First-principles data

crystal	symmetry	case	theory	remark	result	lab value
HfSrO3	I4/mcm	lattice fixed to that of SrRuO3	r²SCAN	-	calculated minimum direct energy gap 4.989 eV	HfSrO3 (Pnma): band gap = 6.1 eV (film, spectroscopic ellipsometry)
La2Si2O7	P21/m	+1.5% biaxial strain in the (001) plane, other dimensions held	r²SCAN	-	hole effective mass (harmonic mean over directions) 2.086 m_e	-
rock-salt BaS	Fm-3m	-	r²SCAN	-	volume 34 A^3/atom	volume = 32.58 Å³/atom (diffraction)
Cd3SSe2	R3	(0001) plane strained biaxially by +1%	PBEsol	-	volume 27 A^3/atom	-
Re3WS3Se5	Pm	-	PBE+D3(BJ)	-	formation energy -0.4 eV atom⁻¹	-
AgCuAu	I4mm	-	MS2	-	N(E) within ~0.2 eV of E_F 0.295 states/eV per atom	-
GaAgCs2Cl6	P-3m1	+2.4% strain along the [0001] axis, no transverse cell relaxation	SCAN	doubtful	hole effective mass (harmonic mean over directions) 4.774 m_e	-
PdSi	P2_13	lattice fixed to that of CoSi	LAK	-	calculated electronic band gap 0.0 eV	unstrained PdSi (B31, Pnma): band gap = 0 eV (a metal, no gap)
L11 CuNi	R-3m	at 6 GPa	PBEsol	-	electronic DOS g(E_F) 0.755 states/eV per atom; average electron speed at the Fermi level 3.993 10⁵ m/s	-
BiSnSbTe4	-	sheet	HSE06@PBE	doubtful	electron affinity (EA) 4.1 eV	-
Sn2Zn3Cu	Pmm2	(100) plane strained biaxially by +1.5%	LDA	-	volume 18 A^3/atom	-
ScIn3O6	R3	+1.6% biaxial strain in the (0001) plane	PBE	-	unit-cell parameter a 5.597 angstrom; c 14.45 angstrom; mass per unit volume 6.169 g/cc; nearest-neighbor distance averaged over all atoms 2.140 angstrom; smallest first-neighbour distance of scandium 2.104 angstrom; distance from scandium to the furthest atom in its first coordination sphere 2.218 angstrom	-